Simulation summary

DFT-PBEsol gives Ti2PtPd intermetallic [Cmmm] a lowest optical phonon at the zone centre (negative if imaginary) of 102.7 cm⁻¹, an electron-phonon coupling constant λ of 0.503 and an electrons' mean free path at 300 K of 4.230 nm.

PET-OMat-S (machine-learned potential) predicts that RhSbSe [P213] (at 10 GPa) has a lowest optical phonon at the zone centre (negative if imaginary) of 102.6 cm⁻¹.

DFT-PBEsol predicts that In2Te3 [P21/m] (on the lattice of Sc2Te3) has a lowest optical phonon at the zone centre (negative if imaginary) of 23.89 cm⁻¹.

Measurements on unstrained GeO2 (P42/mnm) find an electronic permittivity of 4.4 (along c). Measurements on unstrained GeO2 (amorphous) find a refractive index of 1.608 (at 589 nm, 293 K). DFT (r2SCAN) predicts that α-cristobalite GeO2 [P41212] (-1% biaxial strain in the (100) plane) has a lowest optical phonon at the zone centre (negative if imaginary) of 72.33 cm⁻¹, a mean electronic relative permittivity of 2.805 and a long-wavelength refractive index (mean over directions) of 1.675.